Calculated properties

AsGaIn2P2 (Imm2) / PBE0@PBE / calculated minimum direct band gap 1.804 eV
AgCu3O2, (0001) film, ≈12-Å-thick layer with the outermost O substituted by Se, indices in the ordered crystal's lattice basis / HSEsol / calculated minimum direct band gap 2.184 eV
S3SeSn2 (Pmc21) / HSE06@PBE / calculated minimum direct band gap 1.535 eV
CdHgSTe (R3m), (11-20) face, 4.4 Å slab / LDA / calculated minimum direct band gap 1.825 eV
AsGa, (110) film, ~8 Å thick, outermost As replaced by Sb / MS2 / calculated minimum direct band gap 1.076 eV
GeSi (Pmma) / PBE / calculated minimum direct band gap 0.595 eV
corundum-type In2O3 (R-3c), (0001) surface, 9.7 Å film / PBE / calculated minimum direct band gap 1.477 eV; vs measured: bulk In2O3 (cubic, Ia-3): band gap = 2.8 eV
HfSiO4 (I41/amd) / HSE06@PBE / calculated minimum direct band gap 7.721 eV
AlGa3N4 (Cm), (0 1 0) face, 7.9 Å slab / PBEsol / calculated minimum direct band gap 1.946 eV; vs measured: AlGa3N4 (alloy, P63mc): band gap = 3.95 eV (film, 106 nm, 300 K, spectroscopic ellipsometry)
Cd3S2Se3TeZn3 (P31m) / LDA / calculated minimum direct band gap 0.768 eV
Al3InP2Sb2 (Cm), (0 1 0) face, 4.2 Å slab / HSEsol / calculated minimum direct band gap 2.458 eV
AlGa2Sb3 (Imm2), (0 1 0) face, 19.5 Å slab / r²SCAN / calculated minimum direct band gap 1.253 eV
tetragonal GeO2, (1 0 0) face, 11.0 Å slab / HSE06@PBE / calculated minimum direct band gap 4.038 eV; vs measured: bulk GeO2 (rutile, P42/mnm): band gap = 4.68 eV
Ca2IP (R-3m) / PBE0@PBE / calculated minimum direct band gap 3.567 eV
MgO2Zn (C2/m), (0 1 0) face, 4.5 Å slab / PBEsol (remark: doubtful: the gap is so narrow that the bands may be crossed or inverted) / calculated minimum direct band gap 0.189 eV; vs measured: MgO2Zn (alloy, P63mc): band gap = 4.5 eV (film)
As2S3 (P-1), sheet, 2 layers thick / HSE06@PBE / calculated minimum direct band gap 2.926 eV; vs measured: bulk As2S3 (phase not stated): smallest direct gap = 2.9 eV (single crystal, optical absorption and reflectivity)
O6Pb2SnTi (Amm2), (0 1 0) face, 8.0 Å slab / PBE / calculated minimum direct band gap 2.333 eV
BiS3Sb (Pnma) / PBE+D3(BJ) / calculated minimum direct band gap 1.144 eV
CdS (P63mc), (10-10) face, 7.3 Å slab / PBEsol / calculated minimum direct band gap 1.345 eV; vs measured: bulk CdS (sphalerite, F-43m): band gap = 2.4 eV
HgPbTe2 (R3m) / HSE06@PBE / calculated minimum direct band gap 1.198 eV
FNSr2 (R-3m), (11-20) face, 7.6 Å slab / PBE0@PBE / calculated minimum direct band gap 2.137 eV
tiemannite (HgSe), (1 1 0) face, 4.4 Å slab / HSE06 / calculated minimum direct band gap 1.890 eV; vs measured: bulk HgSe (F-43m): band gap = 0.0 eV (zero-gap material)
Bi2S3Sb2Te3 (Cm), sheet, number of layers: 1 / PBE+D3(BJ) / calculated minimum direct band gap 1.121 eV
HILi2O (Pnma), (0 0 1) face, 13.0 Å slab / HSE06@PBE / calculated minimum direct band gap 4.818 eV